DFT results

HfSbSr (I4/mmm) / SevenNet-l3i5 (machine-learned potential) / bulk modulus: 45 GPa
Mo3Ti4 (Cm), at 10 GPa / r²SCAN / volume: 15.3 Å³ per atom
Ba2O6PdZr (Fm-3m) / TASK (remark: doubtful) / electron effective mass: 0.37 electron masses
Sc2Zn (I4/mmm) / r²SCAN / calculated band gap: 0.00 eV
CoNi4Pd (C2/m) / GGA-PBEsol / lowest optical phonon at the zone centre (negative if imaginary): 124.0 cm⁻¹
Al2Co3Ir2Pt (Pmmm) / HSE / density of states within about 0.2 eV of the Fermi level: 0.253 states/eV per atom / spin polarisation near the Fermi level: -25.54 % / largest spin moment on one atom: 2.148 μB
SbSc4SnTe2 (P2/m) / r²SCAN / formation energy: -1.16 eV per atom
thortveitite-type Ge2O7Sc2, at 3 GPa / BEEF-vdW / onset of strong absorption (10 per μm): 4.813 eV / reflectance at 589 nm: 11.21 % / refractive index at 589 nm: 2.007 / extinction coefficient at 589 nm: 0.000 / refractive index at 193 nm: 2.269 / extinction coefficient at 193 nm: 1.024; vs measured: Ge2O7Sc2 (C2/m) at ambient pressure: refractive index = 1.847
Cu2O3Sr (Pmmn), [001] axis strained uniaxially by -3% / GGA-PBEsol / longest distance from Cu to its first shell of neighbours: 1.965 Å / mean transverse strain: 0.265 %
GaNi2W (P4/mmm) / LDA+SOC / density of states within about 0.2 eV of the Fermi level: 0.826 states/eV per atom / mean Fermi velocity: 3.762 10⁵ m/s
C16H4F6P2Se2 (P-1) / rVV10 / calculated smallest direct gap: 1.441 eV
Au2Ni5Sn (I4/mmm) / vdW-DF-cx / density of states within about 0.2 eV of the Fermi level: 0.962 states/eV per atom
Ni2CuAl5 (Imm2), on the lattice of Ni2AgAl5 / GGA-PBEsol / density of states within about 0.2 eV of the Fermi level: 0.435 states/eV per atom
YSc4AlN6 (P2/m) / HSE / calculated smallest direct gap: 1.178 eV
cubic Ge2In2O7, [110] axis strained uniaxially by -1.2% / PET-OMat-S (machine-learned potential) / energy relative to the unstrained cell: 0.927 meV/atom / uniaxial stress, positive in tension: -2.286 GPa
S (Pnnm), at 1.5 GPa / r2SCAN+D3(BJ) / volume: 23.2 Å³ per atom; vs measured: S (Pnnm) at ambient pressure: volume = 26.05 Å³/atom (diffraction)
I2OS (P21/c), at 1 GPa / rev-vdW-DF2 / hole mass (harmonic mean over directions): 0.769 m_e
Hf2N4NbV (P-1), P-1-ordered, unlike-pair fraction 60% / HSE (remark: doubtful: it includes the strain energy of another functional's geometry) / formation energy: -1.46 eV per atom
Al2MoTi3 (P-3m1), [0001] axis strained uniaxially by -1.5% / vdW-DF-C09 (remark: doubtful: the average over energy may be far from the value at the Fermi level itself, and can even change the other way) / density of states within about 0.2 eV of the Fermi level: 0.451 states/eV per atom
Fe6Mn (C2/m), [010] axis strained uniaxially by +2% / r²SCAN (remark: not the ground state; doubtful: it relaxed to a cell whose proportions differ from the given one's by over 8%) / density of states within about 0.2 eV of the Fermi level: 0.805 states/eV per atom / spin polarisation near the Fermi level: -65.50 % / largest spin moment on one atom: 3.530 μB / energy relative to the unstrained cell: 3.105 meV/atom / uniaxial stress, positive in tension: 3.442 GPa
Sr2MoCdO6 (Fm-3m) / GGA-PBEsol (remark: without LO-TO splitting) / highest zone-center phonon: 846 cm⁻¹
As3Ga2P2Sb3 (Cm) / SevenNet-0 (machine-learned potential) (remark: doubtful: it relaxed to a cell whose proportions differ from the given one's by over 8%) / lowest optical phonon at the zone centre (negative if imaginary): 21.24 cm⁻¹
AlB2-type B2Cr (P6/mmm) / WC / magnetic moment: 0.33 μB per atom
Mo2NiSi4Ti (Pm) / GGA-PBEsol / density of states within about 0.2 eV of the Fermi level: 0.664 states/eV per atom